Calculated properties

MACE-MPA-0 (machine-learned potential) run on Pb2FeMoO6 (I4/m) finished: softest optical mode frequency at q = 0 (negative if unstable) = -67.90 cm^-1
r2SCAN run on MgCoIrSn (F-43m), cell parameters taken from MgRuIrSn finished: mean density of states in a window of roughly ±0.2 eV centred on E_F = 0.463 states/eV per atom, average band velocity magnitude at E_F = 5.833 10⁵ m/s, spin polarization P close to the Fermi level = -6.09 %, Hill-averaged shear modulus G_H = 58.54 GPa, modulus of elasticity (Hill average) = 152.5 GPa, elastic modulus C11 = 169.2 GPa
r2SCAN run on BaMg2P2O8 (P-3), biaxial ε_∥ = -2%, (0001) plane finished: strain energy = 4.916 meV per atom, average in-plane stress (tensile positive) = -2.328 GPa
HISS run on C4H6P10 (P2_1/c) finished: calculated minimum direct band gap = 0.790 eV
r2SCAN run on PuAsTe (P4/nmm) finished: volume = 25.7 Å³/atom
HSE06 run on Ti4GaSn (P-6m2), +1% biaxial strain in the (0001) plane finished: calculated energy gap = 0.00 eV
HSE06 run on PdAl2 (Fm-3m), biaxial ε_∥ = -1.5%, (110) plane finished: volume = 16.9 Å³/atom
rVV10 run on C2H6Hg2O6Te2 (C2/c), at a pressure of 6 GPa finished: electron effective mass m* = 0.51 mₑ
HSEsol run on Mg2HgZn2S5 (I-4m2) finished: calculated energy gap = 2.45 eV
PBEsol run on Pb4SbAsBr2 (I-4m2) finished: ΔE_f = -0.34 eV per atom
WC run on CoCuAs (F-43m) finished: bulk modulus = 145 GPa
LDA run on Zr4S2Se5Te (P3m1) finished: mean density of states in a window of roughly ±0.4 eV centred on E_F = 0.215 states/eV per atom
RPA@r²SCAN run on dimolybdenum carbide (I4/mcm) finished: ΔE_f = 0.19 eV per atom; vs lab value: Mo2C (β, hexagonal, P63/mmc): formation enthalpy = -46 kJ/mol (298 K)
PBEsol run on MnPtNiIn (F-43m), at 4 GPa finished: mean density of states in a window of roughly ±0.2 eV centred on E_F = 0.588 states/eV per atom, average band velocity magnitude at E_F = 5.303 10⁵ m/s, spin polarization P close to the Fermi level = -28.32 %, maximum site-projected spin moment = 3.615 Bohr magnetons
PET-OMAD-S (machine-learned potential) run on HfRh5 (Cmmm), biaxial ε_∥ = +0.5%, (001) plane finished: strain energy = 0.773 meV per atom, average in-plane stress (tensile positive) = 1.722 GPa
r2SCAN run on Mo6AlSi (P4/mmm) (remark: doubtful: the cell is unstable against strain in DFT) finished: elastic modulus C11 = 198.7 GPa, elastic modulus C12 = 282.6 GPa, elastic modulus C13 = 217.7 GPa, elastic modulus C33 = 271.6 GPa, elastic modulus C44 = 72.86 GPa
PBEsol run on VGa2 (P6222) (remark: doubtful: the cell is unstable against strain in DFT) finished: elastic modulus C11 = 195.9 GPa, elastic modulus C12 = 78.74 GPa, elastic modulus C13 = 77.55 GPa, elastic modulus C33 = 302.5 GPa, elastic modulus C44 = -56.69 GPa
r²SCAN+rVV10 run on zinc cyanamide (R-3m), uniaxial [1-100] strain of +2%, laterally clamped finished: strain energy = 1.894 meV per atom, uniaxial normal stress (compression negative) = 3.069 GPa
r²SCAN-L run on FePSe4 (C2/m) finished: net magnetization = 0.17 μB per atom
r2SCAN run on lanthanum tantalate (Pbca), biaxial ε_∥ = +1.2%, (001) plane finished: volume = 14.0 Å³/atom; vs lab value: unstrained LaTaO4 (Pbca): volume = 13.66 Å³/atom (diffraction)
r2SCAN run on zinc orthovanadate (R-3m), biaxial ε_∥ = +1%, (0001) plane finished: volume = 11.2 Å³/atom
SG4 run on Sc2Ti2BiSb (Cmcm) finished: ΔE_f = -0.62 eV per atom
optB88-vdW run on palladium monotelluride (Fm-3m), +1.5% (001) biaxial strain, out-of-plane dimension fixed finished: softest optical mode frequency at q = 0 (negative if unstable) = 115.5 cm^-1
r2SCAN run on α-iron sesquioxide (R-3c) finished: a-axis lattice constant = 5.093 Å, lattice parameter c = 13.77 Å, crystallographic density D_x = 5.143 g cm⁻³, ⟨d_NN⟩ = 1.966 Å, shortest O–neighbor distance in the first coordination shell = 1.966 Å, distance from oxygen to the furthest atom in its first coordination sphere = 2.124 Å; vs lab value: a = 5.034, c = 13.744 Å (powder XRD), density = 5.26 g/cm³ (hematite, specific gravity)